We ran HSE06 hybrid DFT on hexagonal Po1 Y1 (P6_3/mmc, no. 194) and found that its C33 is 90.98 GPa, its C44 is 30.54 GPa, its polycrystalline Poisson's ratio ν (Hill average) is 0.305, its speed of sound (longitudinal, polycrystalline) is 3.400 km s⁻¹, its polycrystalline transverse sound velocity is 1.802 km s⁻¹ and its Debye temperature ΘD from the average sound velocity is 189.8 K. When AlInSi2S6 (P312) is calculated with HSE06+D3, the C33 is 19.16 GPa, the C44 is 2.61 GPa and the polycrystalline Poisson's ratio ν (Hill average) is 0.267. We ran rVV10 on tetragonal C1 O2 (P4_2/mnm, no. 136) (pressure: 1.5 GPa) and found that its C33 is 28.89 GPa, its C44 is 12.90 GPa and its polycrystalline Poisson's ratio ν (Hill average) is 0.339. As measured, C1 O2 (Pa-3) at ambient pressure has a Poisson's ratio of 0.26 (80 K). When hexagonal As1 Bi2 Hf6 (P-62m, no. 189) is calculated with GGA-PBEsol, the C33 is 143.7 GPa, the C44 is 61.69 GPa, the polycrystalline Poisson's ratio ν (Hill average) is 0.341, the speed of sound (longitudinal, polycrystalline) is 3.577 km s⁻¹, the polycrystalline transverse sound velocity is 1.758 km s⁻¹ and the Debye temperature ΘD from the average sound velocity is 212.2 K. When AlB2-type TiB2 (P6/mmm) is calculated with HSE06 hybrid DFT, the C33 is 505.6 GPa, the C44 is 279.3 GPa, the polycrystalline Poisson's ratio ν (Hill average) is 0.114, the speed of sound (longitudinal, polycrystalline) is 11.94 km s⁻¹, the polycrystalline transverse sound velocity is 7.882 km s⁻¹ and the Debye temperature ΘD from the average sound velocity is 1264 K. Experimentally, it has a C33 of 462 GPa (hexagonal), a C44 of 260 GPa (single crystal, dynamic resonance), a Poisson's ratio of 0.11 (AlB2 type), a longitudinal speed of sound of 11.3 km/s (ceramic, average over several tests, plate impact tests), a transverse speed of sound of 7.31 km/s (typical polycrystalline ceramic, density 4.48 g/cm3) and a Debye temperature of 842 K. When rhombohedral Sc2 Se1 Te2 (R-3m, no. 166) is calculated with r²SCAN+rVV10, the C33 is 44.73 GPa, the C44 is 14.54 GPa and the polycrystalline Poisson's ratio ν (Hill average) is 0.221. When rhombohedral Al2 Mg3 S6 (R3, no. 146) is calculated with HSE06 hybrid DFT, the C33 is 80.89 GPa, the C44 is 19.50 GPa, the polycrystalline Poisson's ratio ν (Hill average) is 0.291, the speed of sound (longitudinal, polycrystalline) is 5.788 km s⁻¹, the polycrystalline transverse sound velocity is 3.143 km s⁻¹ and the Debye temperature ΘD from the average sound velocity is 367.1 K. We ran GGA-PBEsol on tetragonal Al5 Ni4 Ti1 (P4/mmm, no. 123) and found that its C33 is 214.9 GPa, its C44 is 126.4 GPa, its polycrystalline Poisson's ratio ν (Hill average) is 0.281, its speed of sound (longitudinal, polycrystalline) is 6.917 km s⁻¹, its polycrystalline transverse sound velocity is 3.819 km s⁻¹ and its Debye temperature ΘD from the average sound velocity is 545.5 K. We ran HSE06 hybrid DFT on tetragonal Pt3 Rh1 Si4 Sr2 (P-4m2, no. 115) and found that its C33 is 193.1 GPa, its C44 is 79.59 GPa, its polycrystalline Poisson's ratio ν (Hill average) is 0.285, its speed of sound (longitudinal, polycrystalline) is 4.876 km s⁻¹, its polycrystalline transverse sound velocity is 2.672 km s⁻¹ and its Debye temperature ΘD from the average sound velocity is 339.5 K. When Al4P3Bi (I-42m) is calculated with GGA-PBEsol, the C33 is 106.0 GPa, the C44 is 50.24 GPa, the polycrystalline Poisson's ratio ν (Hill average) is 0.276, the speed of sound (longitudinal, polycrystalline) is 5.775 km s⁻¹, the polycrystalline transverse sound velocity is 3.215 km s⁻¹ and the Debye temperature ΘD from the average sound velocity is 376.0 K. We ran GFN1-xTB (tight binding) on trigonal S7 Te1 W3 Zr1 (P3m1, no. 156) (remark: doubtful: it relaxed to a cell whose proportions differ from the given one's by over 8%) and found that its C33 is 97.37 GPa, its C44 is 12.07 GPa and its polycrystalline Poisson's ratio ν (Hill average) is 0.281. We ran GGA-PBEsol on rhombohedral Mo1 Pd4 (R-3m, no. 166) and found that its C33 is 388.4 GPa, its C44 is 67.97 GPa, its polycrystalline Poisson's ratio ν (Hill average) is 0.367, its speed of sound (longitudinal, polycrystalline) is 5.068 km s⁻¹, its polycrystalline transverse sound velocity is 2.322 km s⁻¹ and its Debye temperature ΘD from the average sound velocity is 318.5 K. When tetragonal Ag1 O2 Rb5 Te1 (P4/mmm, no. 123) is calculated with r2SCAN meta-GGA, the C33 is 46.31 GPa, the C44 is 6.74 GPa, the polycrystalline Poisson's ratio ν (Hill average) is 0.306, the speed of sound (longitudinal, polycrystalline) is 3.038 km s⁻¹, the polycrystalline transverse sound velocity is 1.606 km s⁻¹ and the Debye temperature ΘD from the average sound velocity is 164.6 K. We ran GGA-PBEsol on trigonal Al4 As3 Ga2 N3 (P3m1, no. 156) and found that its C33 is 209.4 GPa, its C44 is 37.47 GPa, its polycrystalline Poisson's ratio ν (Hill average) is 0.327, its speed of sound (longitudinal, polycrystalline) is 5.856 km s⁻¹, its polycrystalline transverse sound velocity is 2.969 km s⁻¹ and its Debye temperature ΘD from the average sound velocity is 390.7 K. We ran r2SCAN meta-GGA on tetragonal Al4 Co1 Ru2 (P4/mmm, no. 123) and found that its C33 is 302.1 GPa, its C44 is 82.52 GPa, its polycrystalline Poisson's ratio ν (Hill average) is 0.276, its speed of sound (longitudinal, polycrystalline) is 6.850 km s⁻¹, its polycrystalline transverse sound velocity is 3.808 km s⁻¹ and its Debye temperature ΘD from the average sound velocity is 523.3 K. When trigonal Ba2 Ca1 S3 (P-3m1, no. 164) is calculated with WC, the C33 is 82.37 GPa, the C44 is 38.80 GPa, the polycrystalline Poisson's ratio ν (Hill average) is 0.260, the speed of sound (longitudinal, polycrystalline) is 4.724 km s⁻¹, the polycrystalline transverse sound velocity is 2.692 km s⁻¹ and the Debye temperature ΘD from the average sound velocity is 291.2 K. When CdIn2O4 (P-42m) is calculated with r2SCAN meta-GGA, the C33 is 85.09 GPa, the C44 is 29.23 GPa and the polycrystalline Poisson's ratio ν (Hill average) is 0.382. When rhombohedral Br1 H2 La1 (R-3m, no. 166) is calculated with r²SCAN+D3(BJ), the C33 is 37.36 GPa, the C44 is 9.62 GPa and the polycrystalline Poisson's ratio ν (Hill average) is 0.243. We ran GGA-PBEsol on trigonal Al1 B2 P2 Sb1 (P3m1, no. 156) and found that its C33 is 258.5 GPa, its C44 is 64.27 GPa, its polycrystalline Poisson's ratio ν (Hill average) is 0.218, its hardness (Vickers, empirical estimate) is 11.21 GPa, its speed of sound (longitudinal, polycrystalline) is 7.290 km s⁻¹ and its polycrystalline transverse sound velocity is 4.376 km s⁻¹. We ran r2SCAN meta-GGA on trigonal Pd2 Sb1 Te3 (P-3m1, no. 164) and found that its C33 is 75.12 GPa, its C44 is 29.91 GPa, its polycrystalline Poisson's ratio ν (Hill average) is 0.306, its speed of sound (longitudinal, polycrystalline) is 3.424 km s⁻¹, its polycrystalline transverse sound velocity is 1.809 km s⁻¹ and its Debye temperature ΘD from the average sound velocity is 206.9 K. We ran GGA-PBEsol on tetragonal La1 Pd1 Sr3 (I4mm, no. 107) and found that its C33 is 24.07 GPa, its C44 is 11.84 GPa, its polycrystalline Poisson's ratio ν (Hill average) is 0.250, its speed of sound (longitudinal, polycrystalline) is 2.826 km s⁻¹, its polycrystalline transverse sound velocity is 1.632 km s⁻¹ and its Debye temperature ΘD from the average sound velocity is 155.6 K. We ran GGA-PBEsol on Sc4AgNi2Cd (R-3m) (on the lattice of Sc4AgNi2Zn) and found that its C33 is 173.1 GPa, its C44 is 31.43 GPa, its polycrystalline Poisson's ratio ν (Hill average) is 0.371, its speed of sound (longitudinal, polycrystalline) is 5.130 km s⁻¹, its polycrystalline transverse sound velocity is 2.321 km s⁻¹ and its Debye temperature ΘD from the average sound velocity is 303.4 K. We ran GGA-PBEsol on Na2HgSnSe4 (I-42m) and found that its C33 is 73.28 GPa, its C44 is 8.45 GPa and its polycrystalline Poisson's ratio ν (Hill average) is 0.334. We ran r2SCAN meta-GGA on tetragonal Ga2 Hf3 (P4/mbm, no. 127) (same cell size and shape as Hf3Si2) and found that its C33 is 211.2 GPa, its C44 is 126.4 GPa, its polycrystalline Poisson's ratio ν (Hill average) is 0.257, its speed of sound (longitudinal, polycrystalline) is 4.847 km s⁻¹, its polycrystalline transverse sound velocity is 2.774 km s⁻¹ and its Debye temperature ΘD from the average sound velocity is 350.5 K. When MoWC2 (P-6m2) (on the lattice of NbMoC2) is calculated with HSEsol, the C33 is 918.5 GPa, the C44 is 286.1 GPa, the polycrystalline Poisson's ratio ν (Hill average) is 0.194, the speed of sound (longitudinal, polycrystalline) is 7.643 km s⁻¹, the polycrystalline transverse sound velocity is 4.708 km s⁻¹ and the Debye temperature ΘD from the average sound velocity is 705.0 K. We ran HSE06 hybrid DFT on CoReAs2 (P63/mmc) and found that its C33 is 294.1 GPa, its C44 is 151.7 GPa and its polycrystalline Poisson's ratio ν (Hill average) is 0.350. When RuSn2 (I4/mcm) is calculated with GGA-PBEsol, the C33 is 223.5 GPa, the C44 is 65.64 GPa, the polycrystalline Poisson's ratio ν (Hill average) is 0.283, the speed of sound (longitudinal, polycrystalline) is 4.850 km s⁻¹, the polycrystalline transverse sound velocity is 2.668 km s⁻¹ and the Debye temperature ΘD from the average sound velocity is 330.5 K. We ran HSE06 hybrid DFT on tetragonal Ca1 Mg1 Si2 Zn1 (I-4m2, no. 119) (same cell size and shape as CaAgZnSi2) and found that its C33 is 165.8 GPa, its C44 is 48.89 GPa, its polycrystalline Poisson's ratio ν (Hill average) is 0.257, its speed of sound (longitudinal, polycrystalline) is 6.541 km s⁻¹, its polycrystalline transverse sound velocity is 3.742 km s⁻¹ and its Debye temperature ΘD from the average sound velocity is 466.7 K. We ran GGA-PBEsol on trigonal Na2 Sb2 Th1 (P-3m1, no. 164) and found that its C33 is 49.14 GPa, its C44 is 21.19 GPa, its polycrystalline Poisson's ratio ν (Hill average) is 0.270, its speed of sound (longitudinal, polycrystalline) is 3.374 km s⁻¹, its polycrystalline transverse sound velocity is 1.895 km s⁻¹ and its Debye temperature ΘD from the average sound velocity is 200.1 K. We ran HSE06 hybrid DFT on trigonal Bi1 Br6 Cd1 K1 (P312, no. 149) and found that its C33 is 11.05 GPa, its C44 is 4.54 GPa, its polycrystalline Poisson's ratio ν (Hill average) is 0.322, its speed of sound (longitudinal, polycrystalline) is 2.130 km s⁻¹, its polycrystalline transverse sound velocity is 1.092 km s⁻¹ and its Debye temperature ΘD from the average sound velocity is 108.7 K. When tetragonal Cs2 Mg1 S4 Sn1 (I-42m, no. 121) is calculated with r2SCAN meta-GGA, the C33 is 97.15 GPa, the C44 is 9.78 GPa, the polycrystalline Poisson's ratio ν (Hill average) is 0.269, the speed of sound (longitudinal, polycrystalline) is 3.365 km s⁻¹, the polycrystalline transverse sound velocity is 1.891 km s⁻¹ and the Debye temperature ΘD from the average sound velocity is 201.0 K. When rhombohedral Ba1 Cl1 Sb1 Sr1 (R3m, no. 160) is calculated with HSE06 hybrid DFT, the C33 is 24.65 GPa, the C44 is 8.64 GPa, the polycrystalline Poisson's ratio ν (Hill average) is 0.367, the speed of sound (longitudinal, polycrystalline) is 2.689 km s⁻¹, the polycrystalline transverse sound velocity is 1.233 km s⁻¹ and the Debye temperature ΘD from the average sound velocity is 123.0 K.